Calculated properties

DD-r²SCANH predicts that C2H4N2Se2 (P21/c, no. 14) has a theoretical smallest direct gap of 3.652 eV.

HSE06 predicts that double perovskite Sr2AlTaO6 (+1% (110) biaxial strain) has a theoretical smallest direct gap of 4.699 eV and a median energy of the optical transitions of 10.52 eV.

HSEsol gives Rb3ReO4 (Imm2, no. 44) (using the Cs3ReO4 cell parameters) a theoretical smallest direct gap of 3.000 eV.

r²SCANh gives LiLuO2 (I41/amd) (+1.5% biaxial strain in the (110) plane, other dimensions held) a theoretical smallest direct gap of 5.375 eV.

As measured, Bi2S1.5Te1.5 (alloy, R-3m) has a band gap of 0.2 eV (ARPES at 10-80 K). HSE03 gives ordered Bi2S1.5Te1.5 (Cm, no. 8) a theoretical smallest direct gap of 0.624 eV.

PBEsol predicts that Cu2ZnIn2S5 (Cm, no. 8) (remark: doubtful: the gap is so narrow that the bands may be crossed or inverted) has a theoretical smallest direct gap of 0.019 eV.

As measured, unstrained CuGaS2 (chalcopyrite, I-42d) has a band gap of 2.5 eV (298 K, direct). MS2 predicts that chalcopyrite CuGaS2 (I-42d, no. 122) (-3.6% (110) biaxial strain) has a theoretical smallest direct gap of 1.295 eV.

PBEsol gives ordered LiCNSe0.5S0.5 (Pm, no. 6) a theoretical smallest direct gap of 4.075 eV.

TASK gives C20H12N4S4 (C2/c) (at 2 GPa) a theoretical smallest direct gap of 1.475 eV.

HSEsol gives C6H8FNTe2 (P41, no. 76) a theoretical smallest direct gap of 2.604 eV.

r²SCAN0 predicts that ZrMo2O8 (P-3m1, no. 164) has a theoretical smallest direct gap of 5.668 eV.

When unstrained InS (Pnnm) is measured, the smallest direct gap is 2.45 eV (single crystal, 290 K, electroreflectance). TASK gives InS (Pnnm, no. 58) (under +2.25% shear between [010] and [100]) a theoretical smallest direct gap of 2.635 eV.

LDA predicts that hexagonal K3Bi (P63/mmc, no. 194) (at p = 4 GPa) has a theoretical smallest direct gap of 0.409 eV.

HSE06+D3(BJ) predicts that C4Cl3CoO4Ge (R3) (on the lattice of C4Cl3CoO4Si) has a theoretical smallest direct gap of 4.678 eV, a shear modulus (Hill average) of 3.93 GPa, a Young's modulus (Hill average) of 10.33 GPa, an elastic constant C11 of 15.15 GPa, an elastic constant C12 of 8.24 GPa and an elastic constant C13 of 2.97 GPa.

LDA predicts that ordered Zr0.75Ti0.25S2 (P-43m, no. 215) has a theoretical smallest direct gap of 0.492 eV.

AM05 gives ordered MgS0.5Se0.5 (I-42d, no. 122) a theoretical smallest direct gap of 2.972 eV.